[PBEsol] CrB-type YGe(010) (Cmcm), t_film = 10.8 Å: calculated band gap = 0.0 eV; vs experimental value: bulk YGe (Cmcm): band gap = 0 eV (metallic, no gap)
[PBE0] TiGeO4 (Cmmm): calculated band gap = 3.7 eV
[revPBE] ordered Mg0.75Cd0.25, (111) slab, roughly 8 angstroms thick: calculated band gap = 0.0 eV
[HSEsol] diamond cubic Si(111), hydrogen-terminated film, 15.8 Å thick: calculated band gap = 1.5 eV; vs experimental value: bulk Si (Fd-3m): band gap = 1.1 eV (bulk)
[HSE06@PBE] Au2WS4 (P-42m), two-dimensional (2D) nanosheet, 3 layers thick: calculated band gap = 1.4 eV
[PBE+D3] BAlP2(11-20) (R3m), t_film = 3.5 Å: calculated band gap = 1.6 eV
[r2SCAN] cubic Ca2Si(111), t_film = 8.3 Å: calculated band gap = 1.1 eV; vs experimental value: bulk Ca2Si (Pnma): band gap = 0.9 eV (298 K)
[PBE0] K2TiF6 (P-3m1): calculated band gap = 7.7 eV
[HSE06@PBE] ordered Hf0.5Zr0.5S2 (P2/m): calculated band gap = 1.6 eV
[rev-vdW-DF2] SnHfO3 (R-3), two-dimensional (2D) nanosheet, 2 layers thick: calculated band gap = 2.6 eV
[PBEsol] Ba2TiSnO6 (P4/mmm): calculated band gap = 2.2 eV
[HSE06@PBE] BN (P-6m2), two-dimensional (2D) nanosheet, 4 layers thick: calculated band gap = 5.7 eV; vs experimental value: BN (P-6m2): optical gap = 5.83 eV (film, 1 layer, UV-vis absorption)
[HSE06@PBE] BeZnSe2 (I-42d), (110) surface, 7.8 Å film: calculated band gap = 3.6 eV
[PBEsol] L12 PtAu3(111), t_film = 9.3 Å: calculated band gap = 0.0 eV
[BLYP] HfTi2(100) (C2/m), t_film = 7.3 Å: calculated band gap = 0.0 eV
[HSE06@PBE] monoclinic KO3Cl (P21/m), (010) surface, 11.2 Å film: calculated band gap = 6.9 eV; vs experimental value: bulk KO3Cl (P21/m): band gap = 8.0 eV (reflection and photoemission yield spectra)